Simulation summary

Crystal  Space group  System  Method  Remark  Result  experiment
ordered GeTe$_{0.5}$Se$_{0.5}$  -  nanosheet, uniaxial Δa/a$_0$ = +2% at fixed transverse dimensions, with a the shortest lattice vector  LDA  -  E$_{vac}$ − E$_{VBM}$ 4.86 eV  -
ordered Al$_{0.25}$In$_{0.25}$Ga$_{0.5}$As  P$\bar{4}$m2, tetragonal  under uniaxial strain of -2.25% in the [110] direction  HSE06@PBE  -  calculated E$_{gap}$ 1.04 eV  -
B2 AuMg  Pm-3m  -  MS2  -  DOS within ~0.2 eV of E$_F$ 0.267 states/eV per atom; mean Fermi velocity ⟨v$_F$⟩ 13.09 10⁵ m/s  -
Al$_2$Ga$_3$N$_3$P$_2$  R3m, rhombohedral  -  PET-OMAD-S (machine-learned potential)  doubtful: it includes the strain energy of another functional's geometry  formation energy -0.42 eV per atom  -
ordered Hf$_{0.5}$Zr$_{0.5}$O$_2$  Cmmm, orthorhombic  -  r²SCAN  doubtful: it includes the strain energy of another functional's geometry  energy per atom referenced to the Pc structure 30.96 meV per atom  -
wurtzite ZnSe  P63mc  -  GGA-PBE  without LO-TO splitting  highest-frequency Γ mode without LO–TO splitting 202 cm-1  ZnSe (zincblende, F-43m): highest zone-centre phonon = 207 cm⁻¹ (Raman scattering)
Se$_3$SrZr  P6$_3$/mmc, hexagonal  pressure: 2 GPa  PET-OMat-S (machine-learned potential)  -  average volume per atom 26.5 Å³/atom  -
Cu$_2$Se  Pn$\bar{3}$m, cubic  -  GGA-PBEsol  -  electron effective mass 0.28 m_e  -
anatase-type O$_2$Sn  I4$_1$/amd, tetragonal  -  GGA-PBEsol  -  average volume per atom 13.8 Å³/atom  O2Sn (P42/mnm): volume = 11.92 Å³/atom (diffraction)
HfV2O6  C222  -  GGA-PBE  -  formation energy -2.63 eV per atom  -
ordered Ga$_{0.5}$Al$_{0.5}$N  Pm, monoclinic  -  LDA  -  cell length a 5.059 angstrom; unit-cell parameter b 3.124 angstrom; length of lattice vector c 10.82 angstrom; calculated density 4.844 g/cm³; mean NN distance 1.893 angstrom; cell angle beta (conventional cell) 90.00 °  -
ordered InSe$_{0.75}$S$_{0.25}$  R3m, rhombohedral  -0.8% biaxial strain parallel to (0001)  r2SCAN+D3(BJ)  -  directional harmonic mean hole mass ⟨1/m$_h$*⟩⁻¹ 0.204 m_e  -